Simulation summary

Task: estimate the BLYP result for YScAlN3 [Imm2] (at 8 GPa).
Answer: direction-averaged hole mass mh (harmonic mean) 0.403 m_e

Task: estimate the PBE+D3(BJ) result for ordered WS0.25Se1.75 [Pm, monoclinic] (+3.6% shear strain between [010] and [001]).
Answer: direction-averaged hole mass mh (harmonic mean) 0.818 m_e, strain energy per atom 1.753 meV per atom and shearing stress 0.767 GPa

Task: estimate the DFT-LDA result for Sc2InAlN4 [Pmmm].
Answer: direction-averaged hole mass mh (harmonic mean) 0.383 m_e

Task: estimate the GFN1-xTB (tight binding) result for zinc-blende GeC [F-43m, cubic] (-2.25% biaxial strain in the (110) plane).
Answer: direction-averaged hole mass mh (harmonic mean) 0.479 m_e, strain energy per atom 14.55 meV per atom and avg. in-plane stress (+ = tension) -8.580 GPa

Task: estimate the GGA-PBEsol result for ordered Al0.5In0.5N [Cm, monoclinic] (+1.5% biaxial strain in the (001) plane, other dimensions held).
Answer: direction-averaged hole mass mh (harmonic mean) 0.354 m_e, strain energy per atom 6.517 meV per atom and avg. in-plane stress (+ = tension) 5.283 GPa

In experiments on InP (P63mc), the hole mass is 0.25 m_e (nanostructure, in the basal plane, magneto-photoluminescence up to 29 T).
Task: estimate the GGA-PBE result for WZ InP (+3% uniaxial strain along [0001]) (remark: doubtful: the gap is so narrow that the bands may be inverted).
Answer: direction-averaged hole mass mh (harmonic mean) 0.083 m_e

Q: What does GFN1-xTB (tight binding) give for Ge5Si9 [Cm, monoclinic] (+2.4% shear strain between [001] and [010]) (remark: doubtful: the gap is so narrow that the bands may be inverted)?
A: The direction-averaged hole mass mh (harmonic mean) is 0.249 m_e.

Q: What does GGA-PBEsol give for ilmenite MgTiO3 (remark: doubtful)?
A: The direction-averaged hole mass mh (harmonic mean) is 2.474 m_e.

Task: estimate the TASK result for CaCdAsI [Pmm2, orthorhombic] (remark: doubtful).
Answer: direction-averaged hole mass mh (harmonic mean) 1.960 m_e

Q: What does r2SCAN+D3(BJ) give for ordered TlGaS0.25Se1.75 [P3m1, trigonal]?
A: The direction-averaged hole mass mh (harmonic mean) is 0.311 m_e.

Q: What does r²SCAN give for Sr2ZrSnO6 [I4/m, tetragonal] (+2.25% biaxial strain in the (001) plane, other dimensions held) (remark: doubtful)?
A: The direction-averaged hole mass mh (harmonic mean) is 2.115 m_e.

Experiment gives unstrained InSe (γ, R3m) a hole mass of 0.73 m_e (in the basal plane, photoluminescence).
Q: What does GLLB-SC give for 3R-InSe (+1.6% uniaxial strain along [11-20])?
A: The direction-averaged hole mass mh (harmonic mean) is 0.154 m_e.

Task: estimate the PW91 result for Ta2O5 [Pmm2, orthorhombic].
Answer: direction-averaged hole mass mh (harmonic mean) 1.871 m_e

As measured, BiFeO3 (R3c) has an ordered moment of 3.8 μB (for Fe, approximate).
Q: What does GGA-PBEsol give for rhombohedral BiFeO3?
A: The direction-averaged hole mass mh (harmonic mean) is 2.920 m_e and the maximum spin magnetic moment on a single atom is 3.456 μB.

Q: What does r²SCAN give for Pb2SnTiO6 [Fm-3m, cubic]?
A: The direction-averaged hole mass mh (harmonic mean) is 0.568 m_e.

Q: What does PBE+D3(BJ) give for TiSnS4 [P-3m1] (+2.4% biaxial strain in the (0001) plane, other dimensions held)?
A: The direction-averaged hole mass mh (harmonic mean) is 0.671 m_e, the strain energy per atom is 10.77 meV per atom and the avg. in-plane stress (+ = tension) is 3.728 GPa.

Task: estimate the r²SCAN result for cubic AgTaO3.
Answer: direction-averaged hole mass mh (harmonic mean) 1.605 m_e

Q: What does GGA-PBE give for LaTaO4 [Cmc2_1, orthorhombic] (-2.4% biaxial strain in the (001) plane) (remark: doubtful)?
A: The direction-averaged hole mass mh (harmonic mean) is 2.432 m_e.

Q: What does revPBE give for ordered PbS0.75Te0.25 [Cm, monoclinic]?
A: The direction-averaged hole mass mh (harmonic mean) is 0.542 m_e.

Task: estimate the GGA-PBE result for orthorhombic perovskite NaZnF3 (+3% biaxial strain in the (001) plane, other dimensions held) (remark: doubtful).
Answer: direction-averaged hole mass mh (harmonic mean) 1.576 m_e

Q: What does r2SCAN+rVV10 give for CuBiBr2I2 [P2/m, monoclinic] (at 6 GPa) (remark: doubtful)?
A: The direction-averaged hole mass mh (harmonic mean) is 0.764 m_e.

Q: What does AM05 give for LaLuO3 [P3m1, trigonal] (remark: doubtful)?
A: The direction-averaged hole mass mh (harmonic mean) is 2.226 m_e.

Task: estimate the GGA-PBE result for LaSnAlTiO6 [F-43m, cubic] (-1.2% uniaxial strain along [001]) (remark: doubtful).
Answer: direction-averaged hole mass mh (harmonic mean) 0.625 m_e

Task: estimate the GLLB-SC result for Zn3SSe2 [P3m1, trigonal] (-0.5% uniaxial strain along [1-100]).
Answer: direction-averaged hole mass mh (harmonic mean) 0.319 m_e

Q: What does GGA-PBE give for Ba2SrTi3O9 [Cmmm, orthorhombic] (at 10 GPa) (remark: doubtful)?
A: The direction-averaged hole mass mh (harmonic mean) is 1.091 m_e.

Task: estimate the MS2 result for HfPtS4 [P2/m, monoclinic] (+1.5% biaxial strain in the (100) plane).
Answer: direction-averaged hole mass mh (harmonic mean) 0.760 m_e

Q: What does DFT-LDA give for ordered Sc0.4In0.4Ga0.2N [R3m, rhombohedral] (remark: doubtful)?
A: The direction-averaged hole mass mh (harmonic mean) is 0.445 m_e.

Task: estimate the GGA-PBE result for LiSbTe2 [R-3m, rhombohedral].
Answer: direction-averaged hole mass mh (harmonic mean) 0.620 m_e

Task: estimate the PBEsol+D3 result for In3Al3P2As4 [Cm, monoclinic] (+1.6% biaxial strain in the (010) plane).
Answer: direction-averaged hole mass mh (harmonic mean) 0.152 m_e

Q: What does LAK give for HfTi2SiO8 [Pmmm, orthorhombic] (at 7.5 GPa)?
A: The direction-averaged hole mass mh (harmonic mean) is 2.231 m_e.

Q: What does r²SCAN give for NaLaZr2O6 [P4/mmm, tetragonal] (on the lattice of NaLaTi2O6) (remark: doubtful)?
A: The direction-averaged hole mass mh (harmonic mean) is 0.752 m_e.

Q: What does PBE+D3(BJ) give for In2Al3As5 [C2] (+1% biaxial strain in the (001) plane)?
A: The direction-averaged hole mass mh (harmonic mean) is 0.128 m_e.